{"formula": "monoclinic Li2SO4·H2O", "sg": "P2_1, #4", "xc": "revPBE", "formation enthalpy [eV per atom]": -1.52, "experiment": "formation enthalpy -411.57 kcal/mol for Li2SO4(H2O) (298 K)"}
{"formula": "tetragonal CoLaGe3", "sg": "I4mm, #107", "xc": "r²SCAN", "formation enthalpy [eV per atom]": -0.57}
{"formula": "D022 niobium trialuminide", "sg": "I4/mmm, #139", "xc": "HSE06", "formation enthalpy [eV per atom]": -0.53}
{"formula": "hexagonal AlNiY", "sg": "P-62m, #189", "xc": "r2SCAN+D3", "formation enthalpy [eV per atom]": -0.59}
{"formula": "orthorhombic PtCe", "sg": "Cmcm, #63", "xc": "SCAN", "formation enthalpy [eV per atom]": -1.30, "experiment": "formation enthalpy -207.6 kJ/mol (298 K, high temperature calorimetry)"}
{"formula": "TlAgTe2", "sg": "I-4m2", "xc": "r²SCAN", "formation enthalpy [eV per atom]": -0.05, "experiment": "formation enthalpy -71.51 kJ/mol (298 K, EMF)"}
{"formula": "spinel Sc2ZnS4", "xc": "r2SCAN+D4", "formation enthalpy [eV per atom]": -1.87}
{"formula": "defect chalcopyrite zinc selenogallate", "sg": "I-4, #82", "xc": "HSEsol", "formation enthalpy [eV per atom]": -0.77}
{"formula": "rhombohedral Bi2Te3", "sg": "R-3m", "xc": "AM05", "remark": "it relaxed far from the starting structure", "formation enthalpy [eV per atom]": -0.22, "experiment": "formation enthalpy -77.4 kJ/mol, or -0.16 eV/atom (298 K)"}
{"formula": "chalcopyrite cadmium silicon diphosphide", "xc": "PBE", "formation enthalpy [eV per atom]": -0.23, "experiment": "formation enthalpy -108.8 kJ/mol"}
{"formula": "EuMnO3", "sg": "Pnma", "xc": "PBE0", "formation enthalpy [eV per atom]": -2.51}
{"formula": "cubic perovskite CsCaCl3", "sg": "Pm-3m", "xc": "vdW-DF2", "formation enthalpy [eV per atom]": -2.64}
{"formula": "YNiGe3", "sg": "Cmmm", "xc": "PBEsol", "formation enthalpy [eV per atom]": -0.66}
{"formula": "hexagonal Mn5Si3", "sg": "P6_3/mcm, #193", "xc": "PET-OMATPES (a learned potential that was trained on r2SCAN), at its own relaxed structure and not DFT's", "formation enthalpy [eV per atom]": -0.46, "experiment": "formation enthalpy -48 kcal/mol (D88, 298 K)"}
{"formula": "BiTeI", "sg": "P3m1", "xc": "PBE", "formation enthalpy [eV per atom]": -0.37, "experiment": "formation enthalpy -82.58 kJ/mol (298 K, EMF data of Aliev and Babanly 2008)"}
{"formula": "L12 Rh3Ta", "sg": "Pm-3m, #221", "xc": "rVV10", "formation enthalpy [eV per atom]": -0.59}
{"formula": "orthorhombic disodium metasilicate", "sg": "Cmc2_1, #36", "xc": "PBE+D3", "formation enthalpy [eV per atom]": -2.42, "experiment": "formation enthalpy -1554.9 kJ/mol (298 K)"}
{"formula": "orthorhombic calcium zirconium oxide", "xc": "PBEsol", "formation enthalpy [eV per atom]": -3.38, "experiment": "formation enthalpy -1766.9 kJ/mol (298 K)"}
{"formula": "hexagonal rhenium diboride", "sg": "P6_3/mmc, #194", "xc": "PBEsol", "formation enthalpy [eV per atom]": -0.47}
{"formula": "orthorhombic Hg3Cs2S4", "sg": "Ibam, #72", "xc": "r2SCAN+D3", "formation enthalpy [eV per atom]": -0.75}
{"formula": "MgCu2-type Ni2Sc", "xc": "MS2", "formation enthalpy [eV per atom]": -0.47, "experiment": "formation enthalpy -129 kJ/mol, or -0.4457 eV/atom (powder, direct synthesis calorimetry)"}
{"formula": "orthorhombic mercury(II) sulfate", "sg": "Pmn2_1, #31", "xc": "HSE06", "formation enthalpy [eV per atom]": -1.08, "experiment": "formation enthalpy -704.17 kJ/mol, or -1.2164 eV/atom (298 K)"}
{"formula": "orthorhombic Th2Se5", "sg": "Pbcn, #60", "xc": "HSE06, corrected for spin-orbit coupling", "formation enthalpy [eV per atom]": -1.73}
{"formula": "rhombohedral scandium(III) chloride", "sg": "R-3, #148", "xc": "PBEsol", "formation enthalpy [eV per atom]": -2.20, "experiment": "formation enthalpy -220.7 kcal/mol (298 K, solution calorimetry)"}
{"formula": "monoclinic KZn4B3O9", "sg": "P2/c, #13", "xc": "HSE06", "formation enthalpy [eV per atom]": -2.06}
{"formula": "V6O13", "sg": "C2/m", "xc": "BLYP", "formation enthalpy [eV per atom]": -2.49, "experiment": "formation enthalpy -4420 kJ/mol, or -2.41 eV/atom (298 K)"}
{"formula": "cubic Rh3Nb", "sg": "Pm-3m, #221", "xc": "LDA", "formation enthalpy [eV per atom]": -0.56}
{"formula": "β-germanium(IV) nitride", "sg": "P6_3/m, #176", "xc": "PET-OMat (a learned potential that was trained on PBE), at its own relaxed structure and not DFT's", "formation enthalpy [eV per atom]": -0.04, "experiment": "Ge3N4 (phase not stated): formation enthalpy -68.2 kJ/mol (298 K)"}
{"formula": "tetragonal thallium gallium ditelluride", "sg": "I4/mcm, #140", "xc": "r2SCANh", "formation enthalpy [eV per atom]": -0.49}
{"formula": "orthorhombic Ba5B3O9F", "sg": "Pnma, #62", "xc": "r2SCAN+rVV10", "formation enthalpy [eV per atom]": -3.19}
{"formula": "Co3O4", "sg": "Fd-3m", "xc": "RPBE", "formation enthalpy [eV per atom]": -0.88, "experiment": "formation enthalpy -1.32 eV/atom (298 K)"}
{"formula": "C15 Rh2Ho", "xc": "optB88-vdW", "formation enthalpy [eV per atom]": -0.80}